Computed values

formula & symmetry & case & functional & remark & result & experiment \\
\hline
GaAl2N3 & I4/mmm & +3% uniaxial strain along [100] & revTPSS & - & volume 8.9 Å³/atom & - \\
rocksalt LaTe & Fm$\bar{3}$m, cubic & - & DFT (PBEsol) & doubtful & electron-phonon coupling constant λ 0.434 & - \\
SnSiO4 & I41md & - & PET-OMAD-S (machine-learned potential) & - & volume 10.0 Å³/atom & - \\
wurtzite CdS & P63mc & - & WC & - & shear modulus (Hill average) 16.72 GPa; Young's modulus (Hill average) 46.43 GPa; elastic constant C11 91.31 GPa; elastic constant C12 60.95 GPa; elastic constant C13 53.78 GPa & shear modulus = 15 GPa (hexagonal, 293 K, polycrystal average from single-crystal data), Young's modulus = 45 GPa, C11 = 90.7 GPa, C12 = 54 GPa (greenockite, single crystal, 298 K), C13 = 47.5 GPa (hexagonal, single crystal, 298 K) \\
NbTaW$_{2}$ & P4/mmm, tetragonal & - & DFT (PBEsol) & - & phonon-limited resistivity at 300 K 4.7 μΩ cm & - \\
hexagonal NbB$_{2}$ & - & pressure: 8 GPa & PET-OMAD-S (machine-learned potential) & - & shear modulus (Hill average) 209.9 GPa; Young's modulus (Hill average) 496.6 GPa; elastic constant C11 570.4 GPa; elastic constant C12 119.1 GPa; elastic constant C13 154.0 GPa; elastic constant C33 381.0 GPa & NbB2 (P6/mmm) at ambient pressure: Young's modulus = 630 GPa \\
HfNiGe & F-43m & - & GW (G₀W₀@PBEsol) & - & theoretical band gap 1.10 eV & - \\
TaLuS$_{2}$ & P$\bar{6}$m2, hexagonal & - & HSEsol & doubtful: the step to a band edge, which was taken from another method's bands, may not hold here & theoretical band gap 0.00 eV & - \\